Computed values

Formula  Space group  System  Theory  Remark  Result  observed
BiNa2S4Sc  P2/m, no. 10  -  DFT (r2SCAN)  -  theoretical direct gap Eg,dir 2.245 eV  -
NiSn3Sr  I4mm, no. 107  -  HISS+SOC  -  theoretical bandgap energy 0.0 eV  band gap = 0 eV (a metal, no gap)
CdCl3Fr  Pm-3m, no. 221  +1.5% shear strain between [110] and [001]  DFT (PBEsol)  without LO-TO splitting  highest optical phonon frequency at Γ 229 1/cm  -
CdSn2Y  P4/mmm, no. 123  -  PET-MAD-S 1.6 (machine-learned potential)  -  GH 20.32 GPa; Hill-averaged Young's modulus 54.49 GPa; elastic stiffness constant C11 68.61 GPa; elastic stiffness constant C12 54.77 GPa; elastic stiffness constant C13 40.05 GPa; elastic stiffness constant C33 109.6 GPa  -
ilmenite O3SnZn  -  -  HISS  -  theoretical bandgap energy 4.4 eV  band gap = 3.7 eV (powder, optical absorption)
AlSnTe3  P-31m, no. 162  -  DFT-LDA  -  frequency of the lowest Γ-point optical mode (negative values denote imaginary frequencies) 30.48 1/cm  -
GeOV2  R3m, no. 160  -  MACE-MPA-0 (machine-learned potential)  doubtful: it relaxed to a cell whose proportions differ from the given one's by over 8%  mean atomic volume 14 A^3/atom  -
Ba2O3Zn  Pnma, no. 62  -  r²SCAN50  -  theoretical bandgap energy 7.3 eV  -